{"formula": "tavorite LiCr(PO4)F", "xc": "HSE06", "calculated band gap [eV]": 4.3}
{"formula": "orthorhombic Y2SiH", "sg": "Cmcm", "xc": "r2SCAN", "energy of formation [eV per atom]": -0.7}
{"formula": "tetragonal zirconium selenide (Zr5Se4)", "sg": "I4/m", "xc": "r2SCAN", "root-mean-square Fermi velocity [10⁵ m/s]": 2.71, "plasma frequency along a [eV]": 2.43, "plasma frequency along b [eV]": 2.43, "plasma frequency along c [eV]": 2.43}
{"formula": "orthorhombic CaZrO3", "sg": "Pnma", "xc": "r2SCAN", "volume [Å³ per atom]": 13, "experiment": "volume = 12.87 Å³/atom (diffraction)"}
{"formula": "trigonal radium niobium oxide (Ra5Nb4O15)", "sg": "P-3m1", "xc": "HSE06", "calculated least direct gap [eV]": 4.16, "calculated band gap with spin-orbit coupling [eV]": 4.06}
{"formula": "MgPdBi", "sg": "F-43m", "xc": "r2SCAN+rVV10", "spin polarisation of the current, negative for the minority spin [%]": 0.00, "root-mean-square Fermi velocity [10⁵ m/s]": 9.36, "lowest plasma frequency of any direction [eV]": 6.15, "resistivity times mean free path [10⁻¹⁶ Ω m²]": 12.6, "resistivity times mean free path, along the best axis [10⁻¹⁶ Ω m²]": 12.6, "resistivity times mean free path, along the worst axis [10⁻¹⁶ Ω m²]": 12.6}
{"formula": "Mo3S4", "sg": "R-3", "case": "(11-20) surface", "xc": "r2SCAN", "surface energy [J/m²]": 0.6}
{"formula": "tetragonal AgCuZnSnTe4", "sg": "I-4", "xc": "r2SCAN", "energy of formation [eV per atom]": -0.3}
{"formula": "monoclinic zinc indium fluoride (Zn3In2F8)", "sg": "C2/m", "xc": "r2SCAN", "volume [Å³ per atom]": 17}
{"formula": "tetragonal Zr-Ni-In compound Zr2Ni2In", "sg": "P4/mbm", "xc": "Meep, on r2SCAN", "wire-grid extinction ratio at 365 nm [dB]": 31.0, "wire-grid transmittance at 365 nm [%]": 67}
{"formula": "orthorhombic bismuth molybdenum oxide (BiMoO4)", "sg": "Cmcm", "xc": "Boltzmann equation in r2SCAN", "share of the lattice thermal conductivity that is tunnelling between modes at 300 K by the Boltzmann equation in r2SCAN [%]": 13.19, "mean width of the phonons, as a share of their frequency, in r2SCAN at 300 K [%]": 3.3}
{"formula": "V2NiGa", "sg": "F-43m", "xc": "r2SCAN", "remark": "the magnetic order is undecided", "largest atomic moment [μB]": 1.50, "magnetisation [T]": 0.00, "size of the spin polarisation at Fermi level [%]": 0.00, "lead of parallel spins over the best other order [meV per magnetic atom]": -15}
{"formula": "ErMn2B6", "sg": "Immm", "xc": "r2SCAN", "shear modulus [GPa]": 179, "Young's modulus [GPa]": 418}
{"formula": "triclinic Al17O21N3", "sg": "P1", "xc": "r2SCAN", "mean electron mass [electron masses]": 0.40}
{"formula": "tetragonal TiGe2O6", "sg": "P4_2/mnm", "xc": "Boltzmann equation in r2SCAN", "share of the lattice thermal conductivity that is tunnelling between modes at 300 K by the Boltzmann equation in r2SCAN [%]": 4.33, "ratio of the best direction's lattice thermal conductivity to the worst's at 300 K by the Boltzmann equation in r2SCAN": 1.26, "lattice thermal conductivity in r2SCAN at 300 K in the worst direction [W/(m K)]": 15.9, "mean width of the phonons, as a share of their frequency, at 300 K by the Boltzmann equation in r2SCAN [%]": 1.66, "mean lattice thermal conductivity at 300 K by the Boltzmann equation in r2SCAN [W/(m K)]": 17.33}
{"formula": "B-type Sc2O3", "sg": "C2/m", "xc": "r2SCAN", "lattice thermal conductivity along a at 300 K by the Boltzmann equation in r2SCAN [W/(m K)]": 5.25, "lattice thermal conductivity along b at 300 K by the Boltzmann equation in r2SCAN [W/(m K)]": 7.79, "lattice thermal conductivity along c at 300 K by the Boltzmann equation in r2SCAN [W/(m K)]": 5.10, "free path beyond which half of the heat is carried at 300 K by the Boltzmann equation in r2SCAN [nm]": 15.0, "mean lattice thermal conductivity with one isotope of each element at 300 K by the Boltzmann equation in r2SCAN [W/(m K)]": 6.05, "share of the heat-carrying phonons' scattering that is by four-phonon collisions at 300 K by the Boltzmann equation in r2SCAN [%]": 10.2, "experiment": "Sc2O3 (Ia-3): thermal conductivity = 16.5 W/(m K) (295 K); Sc2O3 (bixbyite, Ia-3): thermal conductivity = 16.5 W/(m K) (303 K, undoped)"}